DFT results

wolframite-type GaO4Ta (P2/c, #13), (010)-oriented surface, 5.6 Å thin film
functional: PBEsol
remark: doubtful: the cells may differ in a second way, such as a distortion that only some of them made, so their differences needn't come from the stated change
theoretical band gap: 3.60 eV
measured: bulk GaO4Ta (P2/c): band gap 4.61 eV (powder, diffuse reflectance)

monoclinic ordered Sr0.5Ca0.5UO4 (P2/m, #10)
functional: HSE06
theoretical band gap: 3.60 eV

Li2BaCaP2 (P-3m1), (11-20) surface, 6.6 Å film
functional: sX-LDA
theoretical band gap: 1.01 eV

PbN3Br (Pnma), (010) surface, 6.3 Å film
functional: r²SCAN+rVV10
theoretical band gap: 2.53 eV

rhombohedral NiSi2Sr (R-3m, #166), (10-10)-oriented surface, 5.6 Å thin film
functional: r²SCAN+rVV10
theoretical band gap: 0.00 eV

Rh5Zn4Si (P4/mmm), (101) surface, 8.7 Å film
functional: HSE06
theoretical band gap: 0.00 eV

orthorhombic ordered Hf0.5Zr0.5N (Pmmn, #59), (010)-oriented surface, 4.5 Å thin film
functional: PBEsol
theoretical band gap: 0.00 eV

HfTiSe2Te2 (Cm), sheet, 3 layers
functional: rVV10
theoretical band gap: 0.00 eV

monoclinic Al3Pd7 (C2/m, #12)
functional: HSE06
theoretical band gap: 0.00 eV

trigonal Ni2RhTe6 (P-31m, #162), (10-10)-oriented surface, 17.5 Å thin film
functional: r2SCAN
theoretical band gap: 0.00 eV

Pd3Au3Ag (P63/m), (0001) surface, 11.7 Å film
functional: HSE06
theoretical band gap: 0.00 eV

MnTa2F12 (P-1), sheet, 1 layer
functional: HSEsol
theoretical band gap: 5.43 eV

Au6CuAl2 (Fmmm), (001) surface, 12.4 Å film
functional: r2SCAN
theoretical band gap: 0.00 eV

rhombohedral HgS3Zn2 (R3m, #160), (11-20)-oriented surface, 7.8 Å thin film
functional: HSEsol
theoretical band gap: 2.68 eV

monoclinic NiO4V (C2/m, #12), (001)-oriented surface, 12.0 Å thin film
functional: HSE06
remark: doubtful
theoretical band gap: 0.22 eV

orthorhombic Ru5Ta2W (Fmm2, #42)
functional: r2SCAN
theoretical band gap: 0.00 eV